crystal & space group & case & theory & calculated energy gap [eV] & measured \\
\hline
NbAsSe$_{5}$ & #11 & ultrathin sheet, 1-layer slab & r2SCAN+D3(BJ) & 0.00 & - \\
Hg3Zn2Te5 & I-4m2 & - & DFT-PBEsol & 0.00 & - \\
Ni$_{4}$Zn(10$\bar{1}$1) slab & #166 & 8.6 Å thick film & DFT-r2SCAN & 0.00 & - \\
TiNi$_{2}$ & #69 & - & MS-PBEl & 0.00 & - \\
Y2GeSb & Cmcm & - & DFT-HSE06 & 0.00 & - \\
VW & #227 & - & HISS & 0.00 & - \\
CrRh$_{2}$ & - & slab model of the (001) surface, thickness ≈ 11 Å, Mo substituted for the outermost Cr & DFT-HSE06 & 0.00 & - \\
Sr$_{3}$Si$_{2}$As$_{4}$(001) slab & #15 & 12.4 Å thick film & DFT-PBEsol & 0.92 & - \\
OsRuP4 & P2/m & - & HLE17 & 0.51 & - \\
RhAg2Au6 & Immm & - & DFT-r2SCAN & 0.00 & - \\
TiS3 & Cmcm & sheet, 2 layers & HISS & 1.41 & bulk TiS3 (P21/m): band gap 0.9 eV (77 K, photocurrent spectroscopy) \\
Ti$_{3}$TaW$_{4}$(100) slab & #35 & 6.3 Å thick film & HISS & 0.00 & - \\